Calculated properties

Ga2GeS (I-42d) was studied in AM05, where its volume equals 22.0 Å³/atom.
Within PBEsol, Fe3As (P63/mmc) is found to have a volume of 11.4 Å³/atom.
TiPd7 (I4/mmm) was studied in PBEsol, where its volume equals 14.5 Å³/atom.
Within PBEsol, BiCuO2 (C2/m) is found to have a volume of 17.1 Å³/atom.
Sr3Mg2As4 (C2/m) was studied in PET-OMat-S (machine-learned potential), where its volume equals 27.0 Å³/atom.
GaAlGe (F-43m) was studied in PBEsol, where its volume equals 19.9 Å³/atom.
Within PBEsol, Nb3MoCo4Si4 (Pm) is found to have a volume of 12.8 Å³/atom.
TaMo10 (C2/m) was studied in PET-MAD-S 1.6 (machine-learned potential), where its volume equals 16.0 Å³/atom.
Ni4Au3In2 (C2/m) was studied in r²SCAN, where its volume equals 14.8 Å³/atom.
RbKLiAs (P21/m) was studied in MACE-MPA-0 (machine-learned potential), where its volume equals 32.7 Å³/atom.
Ba2CuAgNi2F12 (C2) was studied in PBEsol, where its volume equals 15.6 Å³/atom.
CoPdNi2 (P-6m2) was studied in SevenNet-0 (machine-learned potential), where its volume equals 12.2 Å³/atom.
Experiment gives ScAuSn (F-43m) a volume of 22.04 Å³/atom (diffraction). ScAuSn (P63mc) was studied in r²SCAN, where its volume equals 21.5 Å³/atom.
Within r²SCAN+D3(BJ), ordered In0.5Ga0.5As (Pmc21) is found to have a volume of 25.1 Å³/atom.
CsK3Ac4Cl16 (R-3m) was studied in PET-MAD-S 1.6 (machine-learned potential), where its volume equals 31.9 Å³/atom.
Within MACE-MPA-0 (machine-learned potential), PdAgO2 (P2/m) is found to have a volume of 13.8 Å³/atom.
AgIn8 (I4/mmm) was studied in PET-MAD-S 1.6 (machine-learned potential), where its volume equals 24.7 Å³/atom.
Experiment gives CaIrO3 (Cmcm) a volume of 11.29 Å³/atom (2 K, diffraction). Within MACE-MPA-0 (machine-learned potential), post-perovskite CaIrO3 is found to have a volume of 11.6 Å³/atom.
Within OFR2, Cs3Ag3As2 (R-3m) is found to have a volume of 32.0 Å³/atom.
CdSbSe2I (C2/m) was studied in PBEsol, where its volume equals 27.9 Å³/atom.
In the lab, Zn3As2O6 (P21/c) shows a volume of 15.22 Å³/atom (120 K, diffraction). β-Zn3As2O6 was studied in PBEsol, where its volume equals 15.5 Å³/atom.
Within r²SCAN+D3(BJ)-ATM, ZrAu4 (I4/mmm) (remark: doubtful: a reported test of magnetic order or of stability may not show what is said of it) is found to have a volume of 18.3 Å³/atom.
Within rVV10, Mo4Se6TeS (P1) is found to have a volume of 22.3 Å³/atom.
Ta4Mo (R-3m) was studied in PBEsol, where its volume equals 17.1 Å³/atom.
Within PET-OMAD-S+D3(BJ) (machine-learned potential), RhSnTe (P21/c) is found to have a volume of 21.3 Å³/atom.
Within PBEsol, Ti8CoRhAl6 (P1) is found to have a volume of 15.3 Å³/atom.
LiAg3Cu2P2S8 (C2) was studied in PET-OMat-S+D3(BJ) (machine-learned potential), where its volume equals 18.8 Å³/atom.
Mo2W2Cr9 (R3m) was studied in PBEsol, where its volume equals 12.7 Å³/atom.
Cu2CdSiS2Se2 (Fmm2) was studied in PBEsol, where its volume equals 20.2 Å³/atom.
Within PBEsol, Sn2Ge2RuP4 (P1) is found to have a volume of 19.7 Å³/atom.
PtNi3Ge2Si2 (P4mm) was studied in PBEsol, where its volume equals 12.9 Å³/atom.
Within PBEsol, Ruddlesden-Popper Rb3Cd2Cl7 is found to have a volume of 29.3 Å³/atom.